formula; symmetry; case; method; volume [Å³/atom]; experimental value
zinc-blende ClCu; -; -; r²SCAN+D3(BJ); 19; volume = 19.90 Å³/atom (diffraction)
O4RuTi; P-42_1m; -; DFT (LDA); 10; -
Ge2O6SnZr; R3m; -; LAK; 14; -
CdO2Zn; P3m1; -1.5% (0001) biaxial strain; DFT-PBE; 14; -